intermetallic V₂CoIr₉ [P4/mmm] / DFT (r2SCAN) / magnetic moment per atom: 0.00 μ_B/atom
SrPuN2 [P63/mmc] / DFT (r2SCAN) / magnetic moment per atom: 1.00 μ_B/atom
LiNiNpS3 [P21/m] / DFT (r2SCAN) / magnetic moment per atom: 0.00 μ_B/atom
RbNaMnCl₄ (rubidium sodium manganese chloride) [P2₁/m] / r²SCAN+U+rVV10 / magnetic moment per atom: 0.00 μ_B/atom
intermetallic Y₈In [I4/mmm] / DFT (r2SCAN) / magnetic moment per atom: 0.00 μ_B/atom
TlAmMo₂O₈ (thallium americium molybdenum oxide) [P4/nnc] / DFT (r2SCAN) / magnetic moment per atom: 0.50 μ_B/atom
CaCr₂P₂O₈ [P1̄] / r²SCAN+U / magnetic moment per atom: 0.00 μ_B/atom
Y₄CS [P2/m] / DFT (r2SCAN) / magnetic moment per atom: 0.00 μ_B/atom
Cs2BaCu2F7 [I4/mmm] / DFT (r2SCAN) / magnetic moment per atom: 0.00 μ_B/atom
intermetallic Ni₂Pd₆Pt [C2/m] / DFT (r2SCAN) / magnetic moment per atom: 0.46 μ_B/atom
Na₂CuN₄O₁₂ [P2₁/c] / DFT (r2SCAN) / magnetic moment per atom: 0.05 μ_B/atom
Y3Rh [Pnma] / DFT (r2SCAN) / magnetic moment per atom: 0.13 μ_B/atom
ZnVO₅P [C2/c] / r²SCAN+U / magnetic moment per atom: 0.00 μ_B/atom
Y₂CoB₆ (yttrium cobalt boride) [Pbam] / DFT (r2SCAN) / magnetic moment per atom: 0.00 μ_B/atom
KPbCo₂Cl₈ (potassium lead cobalt chloride) [R3̄] / r²SCAN+U+rVV10 / magnetic moment per atom: 0.56 μ_B/atom
Mg6RuTe2 [P-62m] / DFT (r2SCAN) / magnetic moment per atom: 0.02 μ_B/atom
potassium hexafluororhenate(IV) (K₂ReF₆) [P3̄m1] / DFT (r2SCAN) / magnetic moment per atom: 0.00 μ_B/atom
CuAsO₄ [I4₁md] / DFT (r2SCAN) / magnetic moment per atom: 0.00 μ_B/atom
europium hexaboride (EuB₆) [Pm3̄m] / DFT (r2SCAN) / magnetic moment per atom: 0.00 μ_B/atom; vs measured: saturation moment per atom = 1 μB (cubic hexaboride)
Li4NiMn3(PO4)4 [Pm] / r²SCAN+U / magnetic moment per atom: 0.11 μ_B/atom
Cs₂NiN₄O₁₂ [P1̄] / r²SCAN+U / magnetic moment per atom: 0.11 μ_B/atom
intermetallic CeNi [Cmcm] / DFT (r2SCAN) / magnetic moment per atom: 0.45 μ_B/atom
Ag5Sc2F12 [C2/m] / DFT (r2SCAN) / magnetic moment per atom: 0.00 μ_B/atom
intermetallic Nb₂Fe₃Ru [R3̄m] / DFT (r2SCAN) / magnetic moment per atom: 0.00 μ_B/atom
V₃OF₇ [C222₁] / r²SCAN+U / magnetic moment per atom: 0.55 μ_B/atom
intermetallic Y₈ZnAl₂ [C2/m] / DFT (r2SCAN) / magnetic moment per atom: 0.11 μ_B/atom
Mn₄GeSe₈ [F4̄3m] / DFT (r2SCAN) / magnetic moment per atom: 1.16 μ_B/atom
PuICl2 [Cmcm] / r²SCAN+rVV10 / magnetic moment per atom: 1.25 μ_B/atom
MgNi₂P₂O₈ [C2/c] / r²SCAN+U / magnetic moment per atom: 0.00 μ_B/atom
Th₂NBr₃ [C2/m] / r²SCAN+rVV10 / magnetic moment per atom: 0.00 μ_B/atom
Tl3FeO6 [Cmc21] / DFT (r2SCAN) / magnetic moment per atom: 0.00 μ_B/atom
CsHgIn₂Br₈ (cesium mercury indium bromide) [R3̄] / r²SCAN+rVV10 / magnetic moment per atom: 0.00 μ_B/atom